| crystal | symmetry | system | lab value | method | remark | result |
|---|---|---|---|---|---|---|
| NbNi2Al8 | Immm | +4.5% equibiaxial strain in (100) | - | PET-OMAD-S (machine-learned potential) | - | volume 15.4 Å³ per atom |
| CdMg4S2Se3 | I-4m2 | - | - | PET-OMat-S (machine-learned potential) | - | lowest optical phonon at the zone centre (negative if imaginary) 43.30 cm⁻¹ |
| W2Ru3Ni | Cm | +2.4% equibiaxial strain in (100) | - | DFT-HSE06 | - | volume 14.2 Å³ per atom |
| CsCl-type zinc monoxide | - | - | ZnO (P63mc): volume = 11.90 Å³/atom (293 K, diffraction) | DFT-PBEsol | - | volume 9.2 Å³ per atom |
| LaFe2Pb | P63/mmc | - | - | DFT-r2SCAN | doubtful | shear modulus (Hill average) 24.06 GPa; Young's modulus (Hill average) 64.31 GPa; elastic constant C11 129.6 GPa; elastic constant C12 91.43 GPa; elastic constant C13 28.60 GPa; elastic constant C33 80.44 GPa |
| In3GaTeS3 | Pm | -1% equibiaxial strain in (001) | - | DFT-HSE06 | - | theoretical band gap 1.66 eV |
| Ga2SeTe2 | R3m | - | - | r2SCAN+rVV10 | - | density of states within about 0.2 eV of the Fermi level 0.346 states/eV per atom |
| In2PAs | P3m1 | - | - | DFT-r2SCAN | - | density 6.272 g/cm³; mean distance to the nearest neighbour 2.793 Å; lattice constant a 3.924 Å; lattice constant c 26.65 Å |
| C2H4N2S2 | P21/c | - | - | HISS+SOC | - | theoretical smallest direct gap 3.645 eV; hole mass (harmonic mean over directions) 1.757 m_e |
| Ba3SrAu2O | P1 | - | - | MACE-MPA-0 (machine-learned potential) | - | shear modulus (Hill average) 11.76 GPa; Young's modulus (Hill average) 30.97 GPa; highest zone-centre vibration of the computed cell 297.3 cm⁻¹; energy relative to the Immm order 20.09 meV/atom; Poisson's ratio (Hill average) 0.317; longitudinal speed of sound in a polycrystal 2.617 km/s |
| In3Ga4Sb4As3 | R3m | +3.6% equibiaxial strain in (0001) | - | DFT-r2SCAN | - | lattice constant a 4.488 Å; lattice constant c 73.20 Å; density 5.209 g/cm³; mean distance to the nearest neighbour 2.628 Å; shortest distance from In to its first shell of neighbours 2.640 Å; longest distance from In to its first shell of neighbours 2.836 Å |
| Ta2Ir5Mn | Amm2 | - | - | rSCAN | doubtful: it includes the strain energy of another functional's geometry | formation energy -0.65 eV per atom |
| SmTi2AlN | P4/mmm | - | - | LDA (VWN) | - | density of states within about 0.2 eV of the Fermi level 2.049 states/eV per atom; spin polarisation near the Fermi level 62.55 %; largest spin moment on one atom 5.377 μB |
| Hf2ZrSe4Te2 | P-3m1 | +1.5% biaxial strain in the (0001) plane | - | SCAN+rVV10 | - | volume 27.7 Å³ per atom |
| SrPd5 | F-43m | - | - | DFT-r2SCAN | - | density of states within about 0.2 eV of the Fermi level 0.690 states/eV per atom |
| HfRu2Cu | P4/mmm | under 8 GPa | - | DFT-PBEsol | - | volume 13.9 Å³ per atom |
| YFeIrSi2 | I-4m2 | - | - | DFT-r2SCAN | - | volume 15.7 Å³ per atom |
| Zr4TaC3N2 | R-3m | - | - | DFT-PBEsol | - | volume 12.0 Å³ per atom |
| MgSn3O4 | P4mm | - | - | rev-vdW-DF2 | - | formation energy -1.69 eV per atom |
| vanadium(IV) selenide | P63mc | - | - | PBEsol+DMFT | - | largest lasting moment of a d shell in the paramagnet 0.593 μB; largest instantaneous moment of a d shell 1.880 μB; mass enhancement of the quasiparticles 1.603 |
| MnCoPtAl | F-43m | +1% biaxial strain in the (110) plane | - | TPSS | - | magnetic moment 1.25 μB per atom |
| Sr4Au6AlGa | Fmm2 | - | - | DFT-r2SCAN | - | density of states within about 0.4 eV of the Fermi level 0.507 states/eV per atom |
| digallium pentatelluride | I4/m | under uniaxial strain of +1% in the [100] direction | Ga2Te5 (I4/m): smallest direct gap = 1.36 eV (film, optical absorption corrected for scattering) | DFT-HSE06 | - | theoretical band gap 1.64 eV |
| Fe6PtPd | Fm-3m | - | - | WC | - | density of states within about 0.2 eV of the Fermi level 1.139 states/eV per atom; spin polarisation near the Fermi level -51.78 %; largest spin moment on one atom 2.649 μB |